First-principles data

formula	symmetry	system	functional	remark	result	observed
monoclinic SrCa5O6	C2/m	biaxial ε_∥ = -0.5%, (001) plane	rigid-ion Morse (force field)	-	energy relative to the unstrained cell 0.374 meV/atom; mean in-plane stress, positive in tension -0.850 GPa	-
rhombohedral Cu4Ni2Sn3Sb3	R32	biaxial ε_∥ = +3%, (11-20) plane	PET-OMat-S (machine-learned potential)	-	energy relative to the unstrained cell 11.47 meV/atom; mean in-plane stress, positive in tension 3.323 GPa	-
rhombohedral ZnSe	R3m	-	DFT (LDA)	-	volume 21.8 Å³ per atom	ZnSe (F-43m): volume 22.76 Å³/atom (diffraction)
tetragonal Rb2Ca2SbBi	P4mm	uniaxially strained by +3% along [100], zero transverse strain	r²SCAN+D4	without LO-TO splitting	highest zone-center phonon 193 cm⁻¹	-
ScZrRuCo	P4mm	-2.4% biaxial strain in the (100) plane	DFT-PBEsol	without LO-TO splitting	highest zone-center phonon 327 cm⁻¹	-
trigonal TiV2CN2	P3m1	-	DFT-PBEsol	-	magnetic moment 0.10 μB per atom	-
Nb3Ru	Pm-3n	-	OFR2	doubtful	density of states within about 0.4 eV of the Fermi level 0.717 states/eV per atom	-
tetragonal Hf3Si2	P4/mbm	biaxial ε_∥ = -3%, (110) plane	hybrid DFT (HSE06)	-	calculated band gap 0.00 eV	-
tetragonal Mg4Zn3O7	I4/mmm	biaxial ε_∥ = -4.5%, (001) plane	DFT (r2SCAN)	-	lattice constant a 2.856 Å; lattice constant c 31.06 Å; density 5.315 g/cm³; mean distance to the nearest neighbour 2.019 Å; shortest distance from Zn to its first shell of neighbours 2.019 Å; longest distance from Zn to its first shell of neighbours 2.325 Å	-
LiN3	R-3m	-	DFT-PBEsol	-	lowest optical phonon at the zone centre (negative if imaginary) 112.1 cm⁻¹; mean electronic relative permittivity 2.830; long-wavelength refractive index (mean over directions) 1.682; birefringence (extraordinary less ordinary index) 0.566	-
rhombohedral Mg2CdSn2Te5	R3m	-	HISS	-	calculated band gap 0.67 eV	-
CaCd2ZnTe4	R3m	-	hybrid DFT (HSE06)	-	volume 35.8 Å³ per atom	-